Crystal & Space group & experimental value & Theory & Calculated band gap [eV] \\
\hline
rhombohedral I₆K₂SbTl & #146 & - & r2SCAN & 1.8 \\
tetragonal NiSi₃Sr & #107 & - & r2SCAN & 0.0 \\
Fr2AgTaSe4 & C2 & - & r2SCAN+rVV10 & 2.3 \\
monoclinic AgF₅LuNa & #6 & - & r2SCAN & 3.3 \\
rhombohedral Au₃K₃Sb₂ & #166 & - & r2SCAN+rVV10 & 1.1 \\
hexagonal CsLiO₉W₃ & #187 & - & r2SCAN & 0.0 \\
hexagonal Cs₂ThO₃ (cesium thorate) & #193 & - & HSE06 & 4.9 \\
defect chalcopyrite cadmium thiogallate & - & band gap = 3.44 eV & DD-r2SCANH with spin-orbit coupling & 3.9 \\